DFT results

r2SCAN meta-GGA predicts that Cs1 Nb1 O6 W1 (Ima2, no. 46) (remark: without LO-TO splitting) has a highest phonon wavenumber at q = 0 (without LO–TO splitting) of 965 cm-1.
r²SCAN+rVV10 gives Br6 Li1 Rb2 Rh1 (P-3m1, no. 164) (remark: without LO-TO splitting) a highest phonon wavenumber at q = 0 (without LO–TO splitting) of 308 cm-1.
r²SCAN+rVV10 predicts that I7 K1 Li6 (Cmc21, no. 36) (remark: without LO-TO splitting) has a highest phonon wavenumber at q = 0 (without LO–TO splitting) of 333 cm-1.
r²SCAN+rVV10 predicts that C1 Ca1 I3 N1 S1 (Pmn21, no. 31) (remark: without LO-TO splitting) has a highest phonon wavenumber at q = 0 (without LO–TO splitting) of 2186 cm-1.
r2SCAN meta-GGA predicts that high-temperature clinoenstatite (MgSiO3) (C2/c) (remark: without LO-TO splitting) has a highest phonon wavenumber at q = 0 (without LO–TO splitting) of 1077 cm-1. Measurements on MgSiO3 (R-3) find a highest zone-centre phonon of 802 cm⁻¹ (powder, 293 K, Raman spectroscopy).
r²SCAN+D4 predicts that C2 Cl2 N2 S2 Ti1 (P-1, no. 2) (remark: without LO-TO splitting) has a highest phonon wavenumber at q = 0 (without LO–TO splitting) of 2146 cm-1.
r2SCAN meta-GGA gives Ca3(SeO3)2Cl2 (C2/m) (remark: without LO-TO splitting) a highest phonon wavenumber at q = 0 (without LO–TO splitting) of 835 cm-1.
r2SCAN meta-GGA predicts that Li2 Pb2 Te3 (R-3m, no. 166) (remark: without LO-TO splitting) has a highest phonon wavenumber at q = 0 (without LO–TO splitting) of 340 cm-1.
r2SCAN meta-GGA gives Mg1 Pb1 Se2 (R-3m, no. 166) (remark: without LO-TO splitting) a highest phonon wavenumber at q = 0 (without LO–TO splitting) of 222 cm-1.
r2SCAN meta-GGA predicts that Bi1 Na2 Tl1 (Fm-3m, no. 225) (remark: without LO-TO splitting) has a highest phonon wavenumber at q = 0 (without LO–TO splitting) of 153 cm-1.
r²SCAN+rVV10 gives Cl2 I1 Tl1 (R-3m, no. 166) (remark: without LO-TO splitting) a highest phonon wavenumber at q = 0 (without LO–TO splitting) of 264 cm-1.
r2SCAN meta-GGA gives B2 K1 Na1 O4 (R32, no. 155) (remark: without LO-TO splitting) a highest phonon wavenumber at q = 0 (without LO–TO splitting) of 1573 cm-1.
r²SCAN+rVV10 gives B2 Cs2 O13 S3 (P21/c, no. 14) (remark: without LO-TO splitting) a highest phonon wavenumber at q = 0 (without LO–TO splitting) of 1379 cm-1.
r2SCAN meta-GGA gives HoGa3(BO3)4 (R32) (remark: without LO-TO splitting) a highest phonon wavenumber at q = 0 (without LO–TO splitting) of 1323 cm-1.
r2SCAN meta-GGA gives Cs3 O14 V5 (P31m, no. 157) (remark: without LO-TO splitting) a highest phonon wavenumber at q = 0 (without LO–TO splitting) of 1019 cm-1.
r²SCAN+rVV10 predicts that NaBeSb (P63/mmc) (remark: without LO-TO splitting) has a highest phonon wavenumber at q = 0 (without LO–TO splitting) of 534 cm-1.
r²SCAN+rVV10 predicts that TlAgSe (Cmce) (remark: without LO-TO splitting) has a highest phonon wavenumber at q = 0 (without LO–TO splitting) of 149 cm-1.
r²SCAN+rVV10 predicts that Cs2 Ni3 Se4 (Fmmm, no. 69) (remark: without LO-TO splitting) has a highest phonon wavenumber at q = 0 (without LO–TO splitting) of 302 cm-1.
r²SCAN+rVV10 gives Au2 K3 Na1 P2 (Pm, no. 6) (remark: without LO-TO splitting) a highest phonon wavenumber at q = 0 (without LO–TO splitting) of 332 cm-1.
r2SCAN meta-GGA gives Cs2SnO3 (cesium stannate) (Cmcm, no. 63) (remark: without LO-TO splitting) a highest phonon wavenumber at q = 0 (without LO–TO splitting) of 655 cm-1.
r2SCAN meta-GGA gives Cd1 Li2 O4 Si1 (I-42m, no. 121) (remark: without LO-TO splitting) a highest phonon wavenumber at q = 0 (without LO–TO splitting) of 876 cm-1.
r2SCAN meta-GGA predicts that B2 Ca3 N4 (R-3m, no. 166) (remark: without LO-TO splitting) has a highest phonon wavenumber at q = 0 (without LO–TO splitting) of 1774 cm-1.
r²SCAN+rVV10 predicts that Br2 Ge3 I2 Te1 (P-3m1, no. 164) (remark: without LO-TO splitting) has a highest phonon wavenumber at q = 0 (without LO–TO splitting) of 194 cm-1.
r²SCAN+rVV10 predicts that PbTiO3 (Cmcm) (remark: without LO-TO splitting) has a highest phonon wavenumber at q = 0 (without LO–TO splitting) of 721 cm-1. When PbTiO3 (tetragonal perovskite, P4mm) is measured, the highest zone-centre phonon is 626.8 cm⁻¹ (ceramic, 300 K, unpolarised Raman).
r²SCAN+rVV10 gives CsNbO3 (cesium niobate) (Pm-3m, no. 221) (remark: without LO-TO splitting) a highest phonon wavenumber at q = 0 (without LO–TO splitting) of 417 cm-1.
r²SCAN+rVV10 predicts that Al2 Sr1 Te4 (I422, no. 97) (remark: without LO-TO splitting) has a highest phonon wavenumber at q = 0 (without LO–TO splitting) of 354 cm-1.
r2SCAN meta-GGA predicts that Mo1 O12 Rb6 W2 (C2/m, no. 12) (remark: without LO-TO splitting) has a highest phonon wavenumber at q = 0 (without LO–TO splitting) of 938 cm-1.
r²SCAN+rVV10 predicts that Ba1 N2 Zr1 (P4/nmm, no. 129) (remark: without LO-TO splitting) has a highest phonon wavenumber at q = 0 (without LO–TO splitting) of 717 cm-1.
r2SCAN meta-GGA predicts that NaAsF6 (sodium hexafluoroarsenate) (R3, no. 146) (remark: without LO-TO splitting) has a highest phonon wavenumber at q = 0 (without LO–TO splitting) of 696 cm-1.
r²SCAN+rVV10 gives B1 C2 K3 N2 (Imm2, no. 44) (remark: without LO-TO splitting) a highest phonon wavenumber at q = 0 (without LO–TO splitting) of 1906 cm-1.
r2SCAN meta-GGA predicts that N1 Na2 Nb1 O5 W1 (Pc, no. 7) (remark: without LO-TO splitting) has a highest phonon wavenumber at q = 0 (without LO–TO splitting) of 1080 cm-1.
r²SCAN+rVV10 gives BaHfSe3 (Pnma) (remark: without LO-TO splitting) a highest phonon wavenumber at q = 0 (without LO–TO splitting) of 256 cm-1.